Simulation summary

With PBEsol, we obtain for monoclinic SnGe5Se5Te (P2/m) (under an applied pressure of 1 GPa) an atomic volume of 23 A^3/atom.
Calculations on CsIO3 (R3m) (-2.4% biaxial strain in the (0001) plane) with PBEsol+D3(BJ) yield a computed energy gap of 2.2 eV. Measurements on unstrained CsIO3 (R3m) find a band gap of 4.2 eV (powder).
With r²SCAN, we obtain for monoclinic Hf2Ti4AgSb (Pm) a computed energy gap of 0.0 eV.
With AM05, we obtain for tetragonal MoNi5Al4 (P4/mmm) (+1.5% equibiaxial strain in (001)) an atomic volume of 12 A^3/atom.
With BLYP, we obtain for Pd2B (Pnnm) (at 4 GPa) a DOS within ~0.4 eV of EF of 0.261 states/eV per atom.
With r²SCAN, we obtain for rhombohedral NaHg (R-3m) a DOS within ~0.2 eV of EF of 0.419 states/eV per atom, an average Fermi velocity of 9.494 10⁵ m/s and a relative energy vs. the Cmcm polymorph of 98.37 meV/atom.
With MS2, we obtain for tetragonal Pb2AlTaO6 (P4/mmm) (using the Pb2FeTaO6 cell parameters) a median energy of optical excitations of 6.033 eV.
Calculations on tetragonal Pu3Ga (P4mm) with PBEsol+SOC yield a DOS within ~0.4 eV of EF of 2.375 states/eV per atom, a largest local magnetic moment (spin contribution) of 3.253 Bohr magnetons and a maximum absolute site-resolved orbital moment m_orb of 1.476 Bohr magnetons.